Computed values

HfSnS2Se2, sheet
functional: PBEsol
remark: doubtful
work function Φ: 5.8 eV

SrIrCoAs$_{2}$ (P3$_{2}$21)
functional: PBE
a-axis length: 6.813 Å
lattice constant c: 7.286 Å

NaGeNO (Pca21), +1.5% shear strain between [001] and [010]
functional: PBEsol
remark: doubtful
hole eff. mass (directional harmonic avg.): 2.953 m_0

rutile nickel fluoride (P4$_{2}$/mnm), (001) in-plane biaxial strain of +2.4%
functional: LAK
calculated smallest valence-to-conduction band gap at the same k-point: 3.360 eV
measured: unstrained NiF2 (P42/mnm): band gap = 9.0 eV

sodium bismuth titanate (P4/mmm)
functional: PBEsol
remark: without LO-TO splitting
highest phonon wavenumber at q = 0 (without LO–TO splitting): 768 cm^-1

Te$_{8}$O (C2)
functional: PBEsol
lowest ω$_{opt}$(Γ) (< 0 if imaginary): 27.85 cm^-1

VGe$_{2}$Sb (R3m), (0001) in-plane biaxial strain of -1.6%
functional: PBEsol
(0001) out-of-plane strain: 1.358 %

GaAl$_{2}$As$_{3}$ (P3m1), -0.8% axial strain in the [1$\bar{1}$00] direction
functional: PBEsol
remark: doubtful
static k value: 13

NiCu4 (C2/m)
functional: EAM (force field)
volume: 12 Å³ per atom

Pb2CGe (P-4m2)
functional: MACE-MPA-0 (machine-learned potential)
volume: 25 Å³ per atom

CoRh (P21/m), on the lattice of CoFe
functional: PBEsol
D(E) averaged from about 0.2 eV below to about 0.2 eV above E$_{F}$: 1.540 states/eV per atom
spin polarisation near the Fermi level: 16.97 %
highest spin moment of any atom: 1.303 μB

potassium diiodoargentate (P$\bar{3}$m1)
functional: PBEsol
volume: 34 Å³ per atom

4H-silicon carbide, (0001) in-plane biaxial strain of +1%
functional: GFN1-xTB (tight binding)
hole eff. mass (directional harmonic avg.): 0.886 m_0
energy relative to the unstrained structure: 3.405 meV per atom
mean in-plane stress (negative in compression): 4.749 GPa
measured: unstrained SiC (4H, P63mc): hole mass = 1 m_e (density-of-states)

body-centered cubic arsenic
functional: r2SCAN
single-crystal elastic constant C44: 27.54 GPa
Poisson's ratio (Voigt–Reuss–Hill average): 0.341
isotropic aggregate V$_{P}$: 4.429 km s⁻¹
polycrystalline transverse sound velocity: 2.175 km s⁻¹
Debye characteristic temperature from elastic data: 273.9 K
measured: As (R-3m): Debye temperature = 282 K (compiled low-temperature limit)

TaWS2Se2, sheet, +1.6% uniaxial strain in its plane, at right angles to a shortest lattice vector
functional: PBE
D(E) averaged from about 0.2 eV below to about 0.2 eV above E$_{F}$: 0.462 states/eV per atom
energy relative to the unstrained structure: 2.706 meV per atom
2D uniaxial stress σ (positive in tension): 1.756 N/m

Co6ZrSnGe5 (P-6m2)
functional: PBEsol
D(E) averaged from about 0.4 eV below to about 0.4 eV above E$_{F}$: 0.767 states/eV per atom

BiCu$_{2}$InO$_{4}$ (P2/m)
functional: LAK
electron band mass: 0.59 m_0

Th$_{2}$Ag (I4/mcm)
functional: r2SCAN
remark: without LO-TO splitting
highest phonon wavenumber at q = 0 (without LO–TO splitting): 152 cm^-1

germanium nitride (I$\bar{4}$3d)
functional: PBEsol
remark: without LO-TO splitting
highest phonon wavenumber at q = 0 (without LO–TO splitting): 834 cm^-1
measured: Ge3N4 (Fd-3m): highest zone-centre phonon = 854 cm⁻¹ (polycrystal, Raman)

3R-MoSSe (R3m)
functional: r2SCAN+rVV10
calculated smallest valence-to-conduction band gap at the same k-point: 1.780 eV

CrMnTe$_{2}$ (R3m)
functional: SCAN
net magnetic moment μ: 2.2 μ_B/atom

Pt$_{3}$Mg$_{3}$SnSb (Pmm2)
functional: PBE
mass density: 10.05 g/cc
nearest-neighbor distance averaged over all atoms: 2.749 Å
a-axis length: 4.733 Å
lattice parameter b: 6.513 Å
lattice constant c: 4.818 Å
average distance from the Mg site to its 12 nearest neighbors: 2.991 Å

In$_{4}$Ga$_{4}$P$_{5}$As$_{3}$ (Cm)
functional: SevenNet-l3i5 (machine-learned potential)
formation energy per atom: -0.3 eV/atom

Ca$_{3}$Au$_{8}$ (Im$\bar{3}$m)
functional: r2SCAN
formation energy per atom: -0.5 eV/atom